First-principles data

crystal & symmetry & case & theory & remark & result & observed \\
\hline
orthorhombic Ti$_{3}$ZrSi$_{4}$ & Pmmm, #47 & - & PBEsol & - & density 4.804 g/cm^3; average distance from each atom to its closest neighbor 2.625 Å; unit-cell parameter a 3.671 Å; length of lattice vector b 4.281 Å; unit cell dimension c 7.635 Å; average Zr-site bond length (12 nearest neighbors) 2.810 Å & - \\
trigonal CuCo$_{5}$ & P$\bar{3}$m1, #164 & biaxially strained by +0.8% in the (0001) plane & PBE & - & out-of-plane strain normal to (0001) -0.457 % & - \\
monoclinic VTa$_{2}$MoO$_{8}$ & Cm, #8 & - & rev-vdW-DF2 & - & average DOS within approximately ±0.4 eV of the Fermi level 0.330 states/eV per atom; spin polarisation of the electronic states near the Fermi level -0.56 %; maximum site-projected spin moment 1.955 Bohr magnetons & - \\
rhombohedral LuRbSbI & R3m, #160 & 4 GPa & r²SCAN & - & directional harmonic mean hole mass ⟨1/m$_{h}$*⟩⁻¹ 0.690 m₀ & - \\
monoclinic InGaO$_{3}$ & Cm, #8 & - & PET-OMAD-S (machine-learned potential) & - & mean atomic volume 12 A^3/atom & InGaO3 (P63/mmc): volume 11.42 Å³/atom (diffraction) \\
monoclinic Al$_{3}$AgLi$_{2}$O$_{6}$ & C2/m, #12 & - & PBE & - & average electron effective mass 0.45 m₀ & - \\
O'3-MnNaO$_{2}$ & - & - & PET-OMat-S (machine-learned potential) & not the ground state & mean atomic volume 11 A^3/atom & volume 10.70 Å³/atom (diffraction) \\
orthorhombic Al$_{2}$GaIn$_{2}$Sb$_{5}$ & Imm2, #44 & shear strain of +3% between the [010] and [100] directions & PBE & - & E$_{strained}$ − E$_{unstrained}$ 1.585 meV/atom; shear component of the stress tensor 0.517 GPa & - \\
beta-GaN & - & - & PBEsol0 & - & theoretical energy gap 3.3 eV & band gap 3.23 eV (cubic, 300 K) \\
hexagonal Rb$_{2}$Te & P6$_{3}$/mmc, #194 & 6 GPa & revPBE+D3(BJ) & - & theoretical energy gap 2.3 eV & Rb2Te (phase not stated) at ambient pressure: band gap 3.3 eV \\
Ag5SbS4 & Cmc21 & -1% biaxial strain in the (010) plane & PBEsol & doubtful & directional harmonic mean hole mass ⟨1/m$_{h}$*⟩⁻¹ 0.888 m₀ & - \\
trigonal Al$_{3}$P$_{2}$As & P3m1, #156 & - & WC & - & average electron effective mass 0.31 m₀ & - \\
fct PtFe & - & 5 GPa & r²SCAN & - & net magnetization 1.7 μB per atom & PtFe (P4/mmm) at ambient pressure: net moment 1.7 μB/atom \\
niccolite (NiAs) & - & - & TPSS & - & mean atomic volume 14 A^3/atom & volume 14.07 Å³/atom (diffraction) \\
tetragonal Cs$_{5}$ClBr$_{4}$ & I4/m, #87 & shear strain of +1.5% between the [100] and [001] directions & BLYP & - & theoretical energy gap 4.2 eV & - \\
rhombohedral Cd2AsBr & R3m & - & optB88-vdW & - & formation energy per atom -0.4 eV/atom & - \\
CuPt-ordered GaInP$_{2}$ & R3m, #160 & - & MACE-MPA-0 (machine-learned potential) & - & mean atomic volume 24 A^3/atom & - \\
orthorhombic AlPtMo$_{3}$Nb$_{3}$ & Pmm2, #25 & - & PET-OMat-S (machine-learned potential) & - & lowest ω$_{opt}$(Γ) (< 0 if imaginary) 103.7 cm^-1 & - \\
trigonal HfSiC$_{2}$ & P3m1, #156 & - & LDA & - & average electron effective mass 0.56 m₀ & - \\
orthorhombic BrF$_{3}$ & Cmc2$_{1}$, #36 & biaxially strained by -0.5% in the (001) plane & PBE+D3 & - & directional harmonic mean hole mass ⟨1/m$_{h}$*⟩⁻¹ 2.084 m₀ & - \\
monoclinic Au & C2/m, #12 & - & PBE & - & unit-cell parameter a 4.585 Å; length of lattice vector b 3.409 Å; unit cell dimension c 2.919 Å; density 18.05 g/cm^3; average distance from each atom to its closest neighbor 2.857 Å; β (conventional cell) 127.4 ° & Au (Fm-3m): density 19.32 g/cm³ (cast) \\
Sn$_{2}$TiS$_{4}$Se$_{2}$ & - & isolated sheet & WC & doubtful & ionization energy 6.0 eV & - \\
orthorhombic Hf$_{2}$MgO$_{5}$ & Cmcm, #63 & - & SevenNet-0 (machine-learned potential) & - & Voigt–Reuss–Hill shear modulus 59.15 GPa; modulus of elasticity (Hill average) 155.7 GPa; polycrystalline Poisson's ratio ν (Hill average) 0.316; v$_{L}$ (polycrystal) 5.565 km/s; aggregate shear-wave velocity V$_{S}$ 2.888 km/s; Debye temperature Θ$_{D}$ from the average sound velocity 404.2 K & - \\
cubic NbVRb$_{2}$O$_{6}$ & Fm$\bar{3}$m, #225 & at the lattice parameters of Rb$_{2}$TaNbO$_{6}$ & GW (G₀W₀@PBE) & - & theoretical energy gap 1.0 eV & - \\